DFT results

We ran LDA on CuNi2Co (Cmmm) and found that its atomic volume is 10 A^3/atom.
We ran revPBE on CuTi (P-6m2) (at 2.5 GPa) and found that its atomic volume is 15 A^3/atom. In experiments on CuTi (P4/mmm) at ambient pressure, the volume is 14.08 Å³/atom (diffraction).
When B2 YRh (Pm-3m) (at 4 GPa) is calculated with r2SCAN, the atomic volume is 19 A^3/atom. Experiment gives YRh (Pm-3m) at ambient pressure a volume of 19.77 Å³/atom (diffraction).
When Sc3BTl (Pm-3m) is calculated with PBE, the atomic volume is 21 A^3/atom. As measured, it has a volume of 18.47 Å³/atom (diffraction).
We ran PET-OMAD-S (machine-learned potential) on Ta2LiRbO6 (Pmm2) and found that its atomic volume is 13 A^3/atom.
We ran PET-OMAD-S (machine-learned potential) on Bi2O3 (bismuth oxide) (P-3m1) and found that its atomic volume is 15 A^3/atom. Experiment gives Bi2O3 (P-421c) a volume of 16.91 Å³/atom (diffraction).
When TiSiO4 (Cmmm) is calculated with SCAN, the atomic volume is 9 A^3/atom.
When Ni3NdC (Pm-3m) is calculated with SevenNet-l3i5 (machine-learned potential), the atomic volume is 13 A^3/atom.